Simulation summary

1. LiNbO3-type SnMgO₃, -1% [0001] uniaxial strain: GGA-PBEsol (remark: without LO-TO splitting) highest optical phonon frequency at Γ 671 cm⁻¹
2. ZnSnTe₂ (R3m): rev-vdW-DF2 calculated E_gap 0.35 eV
3. V₂Li₅F₁₃ (C2/m): PBE+U total magnetic moment per atom 0.10 μB/atom
4. Nb3VB4 (Pm): PET-OMat-S (machine-learned potential) bulk modulus B 260 GPa
5. AlFe₃Si (Pm3̄m): PET-OMat-S (machine-learned potential) (remark: without LO-TO splitting) highest optical phonon frequency at Γ 623 cm⁻¹
6. SnTiPb₂O₆ (P4/mmm): GGA-PBEsol (remark: doubtful: it includes the strain energy of another functional's geometry) enthalpy of formation -1.94 eV/atom
7. Fe₂NaK₂F₇ (Ccce): PBE+U unit cell dimension a 5.845 Å, lattice constant b 21.47 Å, cell parameter along the c axis 5.846 Å
8. delta3-MoN, biaxially strained by -1.5% in the (0001) plane: rev-vdW-DF2 electronic DOS in a window of about ±0.4 eV centered on the Fermi energy 0.407 states/eV per atom
9. bromargyrite (AgBr): PET-MAD-S 1.6+D3(BJ) (machine-learned potential) (remark: without LO-TO splitting) highest optical phonon frequency at Γ 86 cm⁻¹ [experiment: highest zone-centre phonon 79 cm⁻¹ (290 K, far-infrared reflection)]
10. Sn₃Mg₂O₅ (R3m): SevenNet-0+D3(BJ) (machine-learned potential) atomic volume 15.4 Å³/atom
11. B₅AlP₄As₂ (Cm): GGA-PBEsol bulk modulus B 138 GPa
12. PbSi₄CGe₄ (R3m), at 3 GPa: DFT-LDA electronic DOS in a window of about ±0.2 eV centered on the Fermi energy 0.241 states/eV per atom